Calculated properties

CoNiGe2Si2 [R3m] (at 7.5 GPa) was studied in r2SCAN, where its cell parameter a equals 3.809 Å, its unit-cell edge length c equals 18.83 Å, its mass per unit volume equals 6.717 g cm⁻³, its ⟨dNN⟩ equals 2.285 Å, its minimum distance from Si to its nearest neighbors equals 2.225 Å and its maximum distance from Si to its first-shell neighbors equals 2.340 Å.
HfVSe2Te2 [P3m1] (at 1.5 GPa) was studied in r2SCAN+rVV10, where its cell parameter a equals 3.700 Å, its unit-cell edge length c equals 12.55 Å, its mass per unit volume equals 7.173 g cm⁻³, its ⟨dNN⟩ equals 2.646 Å and its average of the 6 shortest interatomic distances from the V site equals 2.632 Å.
Experimentally, ScAlO3 (Pnma) has a = 5.232, b = 7.205, c = 4.937 Å (283 K, diffraction, on the paper's own axes) and a density of 4.28 g/cm³ (perovskite). ScAlO3 perovskite was studied in r2SCAN, where its cell parameter a equals 5.231 Å, its b equals 7.206 Å, its unit-cell edge length c equals 4.937 Å, its mass per unit volume equals 4.280 g cm⁻³ and its ⟨dNN⟩ equals 1.926 Å.
When C6H14N8NiO2 (P21/c) is measured, a = 5.438, b = 6.677, c = 15.437 Å (single crystal, 100 K, single-crystal X-ray diffraction, on the paper's own axes). C6H14N8NiO2 [P2_1/c, monoclinic] (at 4 GPa) was studied in r2SCAN+rVV10, where its cell parameter a equals 5.097 Å, its b equals 6.434 Å, its unit-cell edge length c equals 13.98 Å, its mass per unit volume equals 2.095 g cm⁻³, its ⟨dNN⟩ equals 1.165 Å and its minimum distance from H to its nearest neighbors equals 1.013 Å.
LaWO4 [C2/c] was studied in r2SCAN, where its cell parameter a equals 6.994 Å, its b equals 11.62 Å, its unit-cell edge length c equals 5.121 Å, its mass per unit volume equals 7.850 g cm⁻³, its ⟨dNN⟩ equals 1.993 Å and its β angle of the conventional unit cell equals 128.2 degrees.
Ni3Sn [I4/mmm, tetragonal] was studied in PBEsol, where its cell parameter a equals 3.752 Å, its unit-cell edge length c equals 7.072 Å, its mass per unit volume equals 9.835 g cm⁻³ and its ⟨dNN⟩ equals 2.578 Å.
Within r2SCAN, TiMoGe [Pnma, orthorhombic] is found to have a cell parameter a of 6.789 Å, a b of 3.398 Å, a unit-cell edge length c of 8.224 Å, a mass per unit volume of 7.579 g cm⁻³, a ⟨dNN⟩ of 2.567 Å and a minimum distance from Ti to its nearest neighbors of 2.645 Å.
When Cr2B (Fddd) is measured, a = 4.261, b = 7.402, c = 14.704 Å (powder, X-ray diffraction, on the paper's own axes). When unstrained Cr2B (orthorhombic, Fddd) is measured, the density is 6.53 g/cm³ (calculated from the unit cell). Within r2SCAN, orthorhombic Cr2B (+2.4% biaxial strain in the (001) plane) is found to have a cell parameter a of 4.290 Å, a b of 7.468 Å, a unit-cell edge length c of 14.32 Å, a mass per unit volume of 6.646 g cm⁻³, a ⟨dNN⟩ of 2.185 Å and a minimum distance from B to its nearest neighbors of 2.153 Å.